ordered Si₀.₅Ge₀.₅ (P3m1) / PBE / lattice parameter a 3.969 Å / cell length c 9.715 Å / volumetric mass density 3.785 g/cc / mean nearest-neighbour distance 2.411 Å / d_min (non-H atoms only) 2.370 Å
BiSbSeTe₂ (Pm) / r2SCAN+D3(BJ) / lattice parameter a 7.366 Å / cell length b 4.259 Å / cell length c 10.49 Å / volumetric mass density 6.880 g/cc / mean nearest-neighbour distance 2.922 Å / conventional unit cell angle β 102.7 deg
TiRuSi (Pnma) / PBE / lattice parameter a 6.098 Å / cell length b 3.955 Å / cell length c 7.263 Å / volumetric mass density 6.712 g/cc / mean nearest-neighbour distance 2.502 Å / closest atom–atom distance 2.399 Å
Ba₂NbO₆Y (Fm3̄m) / r2SCAN / lattice parameter a 8.459 Å / volumetric mass density 6.063 g/cc / mean nearest-neighbour distance 2.219 Å / closest atom–atom distance 1.995 Å [experiment: a = 8.441 Å (X-ray powder diffraction), density = 6.11 g/cm³]
BrLiO₄, chlorine incorporated on the bromine sublattice in a sheet, 1 out of 4 / PBEsol / lattice parameter a 4.370 Å / vertical height h between the lowest and highest atoms 1.908 Å / avg. dopant–NN distance (4 neighbors) 1.455 Å / relative change in area per atom -1.692 %
GeSi2 (P-3m1) / PBEsol / lattice parameter a 3.903 Å / cell length c 9.553 Å
CoFe₄ (R3̄m) / PBE / lattice parameter a 4.028 Å / cell length c 12.35 Å
fcc Ag, iron substitutional, 1 out of 27 / PBE / lattice parameter a 4.133 Å / avg. dopant–NN distance (12 neighbors) 2.889 Å / volume change per atom -0.951 %
ordered W₀.₅Mo₀.₅Te₂ (P2₁/m), bismuth incorporated on the tellurium sublattice (site 3 of 4), 1 out of 16 / PBE+D3(BJ) / lattice parameter a 6.303 Å / cell length b 3.480 Å / cell length c 13.37 Å / avg. dopant–NN distance (3 neighbors) 2.856 Å / volume change per atom -0.354 %
KRb2Au3Sb2 (R-3m) / r2SCAN / lattice parameter a 6.493 Å / cell length c 21.85 Å
CGe₃Si₄ (R3m) / PBEsol / lattice parameter a 3.719 Å / cell length c 36.81 Å
MgTe, (11-20) film, about 9 Å thick / PBEsol / lattice parameter a 7.415 Å / cell length b 7.901 Å / mean nearest-neighbour distance 2.738 Å / vertical height h between the lowest and highest atoms 7.262 Å
BaFe₂O₆Ti (R3) / PBE / lattice parameter a 5.389 Å / cell length c 14.47 Å
ordered Nb₀.₂₅Ta₀.₇₅O₂ (P4/mmm) / PBE / lattice parameter a 3.541 Å / cell length c 10.03 Å
TaMoS4 (P-3m1), Sb substituting for S (site 1 of 4), 1 in 24 / PBE+D3(BJ) / lattice parameter a 3.208 Å / cell length c 24.33 Å / avg. dopant–NN distance (3 neighbors) 2.999 Å / volume change per atom 0.214 %
ordered Hg₀.₅Mg₀.₅Se (P3m1), gold incorporated on the magnesium sublattice, 1 out of 9 / r2SCAN / lattice parameter a 4.295 Å / cell length c 6.978 Å / avg. dopant–NN distance (4 neighbors) 2.600 Å / volume change per atom -0.169 %
face-centered cubic Pd, silver substitutional, x_Ag = 12.5% / PBEsol / lattice parameter a 3.898 Å / avg. dopant–NN distance (12 neighbors) 2.757 Å / volume change per atom 1.569 %
O₃W (Cmcm), tantalum incorporated on the tungsten sublattice, 25% Ta doping, +2.4% biaxial strain in the (010) plane / PBE / lattice parameter a 5.645 Å / cell length b 5.432 Å / cell length c 7.718 Å / avg. dopant–NN distance (6 neighbors) 1.997 Å / volume change per atom 0.233 %
Al₃AsGaP₃ (Cm) / PBEsol / lattice parameter a 6.751 Å / cell length b 3.900 Å / cell length c 12.94 Å / volumetric mass density 3.153 g/cc / mean nearest-neighbour distance 2.374 Å / average bond length from Ga to its 4 closest atoms 2.375 Å
CrMnTe₂ (R3m) / PBE / lattice parameter a 4.422 Å / cell length c 22.10 Å / volumetric mass density 4.821 g/cc / mean nearest-neighbour distance 2.714 Å / closest atom–atom distance 2.703 Å
AsGaLa₆ (P4/mmm), germanium incorporated on the arsenic sublattice, 1 out of 4 / PBE / lattice parameter a 4.916 Å / cell length c 9.801 Å / avg. dopant–NN distance (12 neighbors) 3.458 Å / volume change per atom 0.348 %
Cd6SSe3Te2 (P3m1), P substituting for Te (site 2 of 2), 1 in 6 / r2SCAN / lattice parameter a 4.364 Å / cell length c 21.61 Å / avg. dopant–NN distance (4 neighbors) 2.496 Å / volume change per atom -2.114 %
CrN₄Ti₃ (P4/mmm), chlorine incorporated on the nitrogen sublattice (next to 6 Ti), 1 out of 16 / r2SCAN / lattice parameter a 3.032 Å / cell length c 8.533 Å / avg. dopant–NN distance (6 neighbors) 2.390 Å / volume change per atom 4.296 %
NbN (I41md), Hf substituting for Nb, 1 in 18 / r2SCAN / lattice parameter a 2.906 Å / cell length c 10.34 Å / avg. dopant–NN distance (6 neighbors) 2.257 Å / volume change per atom 0.421 %
N₂ScY (P3m1), zirconium incorporated on the yttrium sublattice (site 2 of 3), x_Zr = 11.1% / LDA / lattice parameter a 3.266 Å / cell length c 15.96 Å / avg. dopant–NN distance (6 neighbors) 2.252 Å / volume change per atom -1.205 %
BInP₂ (P3m1) / PBEsol / lattice parameter a 3.600 Å / cell length c 6.311 Å / volumetric mass density 4.398 g/cc / mean nearest-neighbour distance 2.123 Å / closest atom–atom distance 1.950 Å
ordered Hf₀.₅Ti₀.₅S₂ (P3̄m1), scandium incorporated on the titanium sublattice, 1 out of 4 / r2SCAN+D3(BJ) / lattice parameter a 3.557 Å / cell length c 11.38 Å / avg. dopant–NN distance (6 neighbors) 2.543 Å / volume change per atom 0.565 %
L12 Ag₃Mg / r2SCAN / lattice parameter a 4.119 Å / volumetric mass density 8.267 g/cc / mean nearest-neighbour distance 2.913 Å / closest atom–atom distance 2.913 Å [experiment: a = 4.109 Å (diffraction)]
ordered Sc₀.₇₅In₀.₂₅N (Pmmm) / PBEsol / lattice parameter a 3.204 Å / cell length b 4.528 Å / cell length c 6.371 Å
ordered In₀.₂₅Ga₀.₇₅Se (P3m1), zinc incorporated on the indium sublattice, 1 out of 4 / PBE+D3(BJ) / lattice parameter a 3.837 Å / cell length c 15.81 Å / avg. dopant–NN distance (4 neighbors) 2.448 Å / volume change per atom -1.983 %
NbWMo2Ru2Al2 (P-4m2), Zn substituting for Al (site 1 of 2), 25% Zn / PBEsol / lattice parameter a 4.372 Å / cell length c 6.180 Å / avg. dopant–NN distance (8 neighbors) 2.674 Å / volume change per atom -0.231 %
H₆Na₃O₇V (R3) / PBE / lattice parameter a 8.596 Å / cell length c 7.839 Å [experiment: a = 8.51, c = 7.788 Å (298 K, X-ray diffraction)]